DFT results

Compound & Symmetry & experiment & Method & Remark & Maximum zone-center phonon frequency (no LO-TO splitting) [cm-1] \\
\hline
Ga$_{3}$PAs$_{2}$ & No. 44 & - & r²SCAN & without LO-TO splitting & 360 \\
MgLa$_{2}$TiO$_{6}$ & No. 12 & MgLa2TiO6 (P21/c): highest zone-centre phonon = 722.2 cm⁻¹ (powder, Raman) & GGA-PBEsol & without LO-TO splitting & 716 \\
WRu$_{3}$N$_{4}$ & No. 156 & - & GGA-PBEsol & without LO-TO splitting & 760 \\
ordered Zn$_{0.2}$Hg$_{0.8}$Se & No. 82 & - & GGA-PBEsol & without LO-TO splitting & 202 \\